Simulation summary

orthorhombic RbSb [No. 19]
functional: GGA-PBEsol
lattice constant a: 7.199 Å
lattice constant b: 7.298 Å
lattice constant c: 12.740 Å
experiment: a = 7.197, b = 7.315, c = 12.815 Å (diffraction, on the paper's own axes)